First-principles data

| formula | symmetry | case | functional | remark | volume [Å³ per atom] | experimental value |
|---|---|---|---|---|---|---|
| tetragonal CuCoTi<sub>2</sub> | P4/mmm, tetragonal | - | SevenNet-0 (machine-learned potential) | - | 13.7 | - |
| trigonal AlGa<sub>3</sub>N<sub>3</sub>P | P3m1, trigonal | - | DFT (PBE) | - | 13.7 | - |
| tetragonal RuZrSr<sub>2</sub>O<sub>6</sub> | I4/m, tetragonal | +2.4% biaxial strain parallel to (001) | r2SCAN meta-GGA | - | 13.5 | - |
| AlF3 | Pm-3m | started as Pm-3m | r2SCAN meta-GGA | - | 11.8 | AlF3 (R-3c): volume = 10.92 Å³/atom (diffraction) |
| TaWMoN3 | P-6 | - | MACE-MPA-0 (machine-learned potential) | - | 10.8 | - |
| Hf3CN2 | C2/m | - | PET-MAD-S 1.6 (machine-learned potential) | - | 11.9 | - |
| rhombohedral In<sub>4</sub>PAs<sub>2</sub>Sb | R3m, rhombohedral | - | DFT-LDA | - | 28.4 | - |
| beta-WB | Cmcm | -1.5% uniaxial strain along [001] | DFT (PBE) | - | 10.5 | unstrained WB (I41/amd): volume = 10.27 Å³/atom (diffraction) |
| Li2MnF5 | C2/c | +1% uniaxial strain along [010] | DFT (PBEsol) | not the ground state | 10.6 | unstrained Li2MnF5 (C2/c): volume = 10.62 Å³/atom (diffraction) |
| rhombohedral SnAl<sub>2</sub>CaO<sub>6</sub> | R-3, rhombohedral | at 3 GPa | DFT (PBEsol) | - | 12.1 | - |
| orthorhombic NiErGe<sub>2</sub> | Immm, orthorhombic | - | DFT (PBE) | - | 17.5 | volume = 17.06 Å³/atom (293 K, diffraction) |
| rhombohedral GaInO<sub>3</sub> | R-3, rhombohedral | -1.5% [11-20] uniaxial strain | DFT (PBE) | - | 11.6 | unstrained GaInO3 (P63/mmc): volume = 11.42 Å³/atom (diffraction) |
| orthorhombic FeSb<sub>2</sub> | Pnnm, orthorhombic | relaxed from Pnn2 | DFT (PBEsol) | - | 19.3 | volume = 20.32 Å³/atom (diffraction) |
| tetragonal NaInO | P4/mmm, tetragonal | - | PBE+rVV10L | - | 17.1 | - |
| zincblende InSb | F-43m, cubic | -0.8% [111] uniaxial strain | CHGNet 0.3.0+D3(BJ) (machine-learned potential) | - | 35.3 | unstrained InSb (F-43m): volume = 33.98 Å³/atom (diffraction) |
| monoclinic GeSi<sub>2</sub>O<sub>6</sub> | C2, monoclinic | -1.6% [001] uniaxial strain | rigid-ion Morse (force field) | - | 13.6 | - |
| HgZn2SeTe2 | P3m1 | -2.4% biaxial strain in the (0001) plane | DFT (PBEsol) | - | 27.3 | - |
| trigonal W<sub>2</sub>SSe<sub>3</sub> | P-3m1, trigonal | at 1 GPa | PET-OMat-S+D3(BJ) (machine-learned potential) | - | 19.0 | - |
| KSrVO4 | Pnma | -3% biaxial strain in the (100) plane | PET-OMAD-S (machine-learned potential) | - | 14.5 | unstrained KSrVO4 (Pnma): volume = 15.30 Å³/atom (diffraction) |
| hexagonal PtPd<sub>4</sub>Ge | P-6m2, hexagonal | - | r2SCAN meta-GGA | - | 15.2 | - |
| rhombohedral BiLiO<sub>2</sub> | R-3m, rhombohedral | - | WC | - | 13.5 | BiLiO2 (Ibam): volume = 14.51 Å³/atom (diffraction) |
| Pd2 Pt2 S1 Se1 Te2 | P3m1, trigonal | - | DFT (PBE) | - | 20.2 | - |
| rhombohedral In<sub>4</sub>NP<sub>3</sub> | R3m, rhombohedral | -1% [1-100] uniaxial strain | GFN1-xTB (tight binding) | - | 24.3 | - |
| Mg3ZnO4 | Pm-3m | - | PBE+D3(BJ) | - | 9.6 | - |
| SiGe5P8 | Pm | - | r2SCAN meta-GGA | - | 22.8 | - |
| cubic AlBiO<sub>3</sub> | - | at 8 GPa | PBEsol+D3(BJ) | - | 10.1 | - |
| β-quartz SiO<sub>2</sub> | - | +4.5% biaxial strain parallel to (0001) | rigid-ion Morse (force field) | - | 14.3 | unstrained SiO2 (P6222): volume = 13.23 Å³/atom (diffraction) |
| α-PbO | - | - | rev-vdW-DF2 | - | 20.5 | volume = 19.67 Å³/atom (182 K, diffraction) |
| α-Sr2CrO4 | I4/mmm | - | DFT-LDA | - | 12.3 | Sr2CrO4 (Pna21): volume = 14.80 Å³/atom (diffraction) |
| trigonal BAl<sub>2</sub>NP<sub>2</sub> | P3m1, trigonal | - | PET-MAD-S 1.6+D3(BJ) (machine-learned potential) | - | 13.9 | - |
| InGa2AlSb4 | Pmm2 | -1.5% biaxial strain in the (100) plane | DFT (PBEsol) | - | 29.6 | - |
| trigonal Mg<sub>3</sub>GeZn<sub>2</sub>O<sub>6</sub> | P3m1, trigonal | - | MACE-MPA-0 (machine-learned potential) | - | 12.9 | - |